DFT results

PBEsol gives TaNbP$_4$ (Cm, #8) (+1.2% uniaxial strain along [100]) a calculated E$_g$ of 0.00 eV.
PBEsol gives ZrVTe$_8$ (P422, #89) (-0.5% uniaxial strain along [110]) a calculated E$_g$ of 0.00 eV.
LDA gives ZrPtSi$_2$ (Pmn2$_1$, #31) a N(E) within ~0.2 eV of E$_F$ of 0.257 states/eV per atom.
GW (G0W0@PBE) predicts that MgZnO2 (Pmn21) has a calculated minimum direct band gap of 3.349 eV. Experimentally, MgZnO2 (alloy, P63mc) has a band gap of 4.5 eV (film).